alpha-Al2O3(0001) surface, 4.3 Å thin film by r²SCAN+D4 => valence band maximum below the vacuum level 5.83 eV
ScInAl2S6 [R3, #146], mercury at the aluminum position (site 2 of 2), dopant: Hg, 25% by r2SCAN => theoretical largest energy gap near the Fermi level 2.070 eV, theoretical E_LUMO − E_HOMO 0.000 eV
rock-salt KI(0 0 1) surface, 18.0 Å thin film by HSE06@PBE => theoretical minimum direct band gap 4.787 eV [experimental value: bulk KI (Fm-3m): optical gap 5.8 eV (lowest absorption peak)]
half-Heusler TiPtGe [F-43m], (110) surface, 10.6 Å film by PBE => E_surf 1.90 J m⁻²
PbTe(0 1 0) surface [P6_3/mmc, #194], 15.5 Å thin film by HSE06 => theoretical minimum direct band gap 0.828 eV [experimental value: bulk PbTe (rocksalt, Fm-3m): smallest direct gap 0.32 eV (300 K, direct)]
In2PSb [R3m], (11-20) surface, 6.6 Å film by r2SCAN => valence band maximum below the vacuum level 5.04 eV
C49 HfSi2(1 1 0) surface, 10.7 Å thin film by PBE => average nearest-neighbour interatomic distance 2.528 Å, slab thickness between the outermost nuclei 9.458 Å, shortest interatomic contact 2.396 Å
Pt2Mo-type MoNi2(1 1 0) surface [Immm, #71], 10.5 Å thin film by LDA => density of states within about 0.2 eV of the Fermi energy 0.853 states/eV per atom
Ir3Rh [I4/mmm, #139] by PBEsol => average volume per atom 13.9 Å^3/atom
chalcopyrite LiGaSe2(1 1 0) surface, 6.2 Å thin film by vdW-DF2 => electron affinity χ 3.64 eV
GaAlN2 [P3m1, #156], neutral gallium-site vacancy (site 2 of 2), 32 atoms per supercell by PBE (remark: doubtful: the moment doesn't fit the electron count, so bands are partly filled on this k-mesh) => net magnetic moment of the simulation cell (spin only) 1.73 Bohr magnetons, maximum spin magnetic moment on a single atom 0.396 Bohr magnetons
GeSi3C3Sn [P3m1, #156], neutral silicon-site vacancy (site 2 of 3), 32 atoms per supercell by PBEsol => density of states within about 0.4 eV of the Fermi energy 0.127 states/eV per atom
NaSn2As2(11-20) surface [R-3m, #166], 6.1 Å thin film by r2SCAN => theoretical VBM–CBM gap 0.00 eV [experimental value: bulk NaSn2As2 (R-3m): band gap 0 eV (metallic, no gap)]
bcc K(1 1 0) surface, 11.1 Å thin film by PBE => E_surf 0.10 J m⁻² [experimental value: K (bcc, Im-3m): mean surface energy 0.149 J/m²]
Cs3HF2 [Immm, #71] by LDA (remark: doubtful) => direction-averaged hole mass m_h (harmonic mean) 1.432 m_0
SnPbSeS [I-4m2, #119] by PBE (remark: doubtful: it includes the strain energy of another functional's geometry) => formation enthalpy -0.46 eV atom⁻¹
Al6AsP5 [P31m, #157] by r2SCAN (remark: doubtful: it includes the strain energy of another functional's geometry) => AlP–AlAs mixing energy (P63mc endmembers as reference) 2.091 meV atom⁻¹
FeTaO4 [P21/c] by MACE-MPA-0 (machine-learned potential) (remark: not the ground state) => G_Hill 92.92 GPa, modulus of elasticity (Hill average) 239.2 GPa, VRH Poisson's ratio 0.287, polycrystalline P-wave velocity 6.558 km/s, transverse acoustic velocity v_T in polycrystalline form 3.584 km/s, elastic Debye temperature θ_D 527.1 K
Co3Fe2Ni [Pmm2], (110) surface, 4.0 Å film by PBEsol => average nearest-neighbour interatomic distance 2.364 Å, slab thickness between the outermost nuclei 2.157 Å, shortest interatomic contact 2.331 Å
CuBiOTe [P4/nmm], Sb substituting for Te, 1 in 8 by PBE+D3(BJ) => density of states within about 0.4 eV of the Fermi energy 0.185 states/eV per atom
Ta4NbC5 [R-3m, #166] by PET-MAD-S 1.6 (machine-learned potential) => compression modulus 247 GPa
In2Ga2Se3Te [P3m1, #156], bismuth at the tellurium position, 1 of 4 replaced by HSE03 => theoretical largest energy gap near the Fermi level 0.395 eV, theoretical E_LUMO − E_HOMO 0.000 eV
AgPdAl2 [Fm-3m], (110) surface, 4.4 Å film by r2SCAN (remark: doubtful) => density of states within about 0.2 eV of the Fermi energy 0.267 states/eV per atom
Co2P [I4/mmm, #139], neutral phosphorus-site vacancy, biaxially strained by +1.5% in the (001) plane, cell of 24 atoms by LDA => net magnetic moment of the simulation cell (spin only) 2.67 Bohr magnetons, maximum spin magnetic moment on a single atom 0.299 Bohr magnetons
GeBiTe2(11-20) surface [R-3m, #166], 4.1 Å thin film by PBEsol => average nearest-neighbour interatomic distance 2.785 Å, slab thickness between the outermost nuclei 2.238 Å, shortest interatomic contact 2.714 Å
hcp Pd [P63/mmc], (0001) surface, 11.4 Å film by PBEsol => theoretical VBM–CBM gap 0.00 eV [experimental value: bulk Pd (Fm-3m): band gap 0 eV (a metal, no gap)]
BaPtSb(11-20) surface [P-6m2, #187], 11.5 Å thin film by PBE => density of states within about 0.2 eV of the Fermi energy 0.676 states/eV per atom
CdZnNF [P3m1], (11-20) surface, 5.1 Å film by PBEsol (remark: doubtful: the gap is so narrow that the bands may be crossed or inverted) => theoretical VBM–CBM gap 0.06 eV
PbSnSeTe [R3m], (11-20) surface, 8.7 Å film by PBE => electron affinity χ 3.85 eV
SnGeSi2O8 [Cmm2, #35] by PBEsol => unit-cell edge length a 6.141 Å, cell length b 6.278 Å, unit-cell edge length c 5.767 Å
ilmenite-type MgTiO3(0001) surface, 4.7 Å thin film by HSEsol => valence band maximum below the vacuum level 5.00 eV
MgCdZn2S4(11-20) surface [P3m1, #156], 9.8 Å thin film by r2SCAN => valence band maximum below the vacuum level 6.25 eV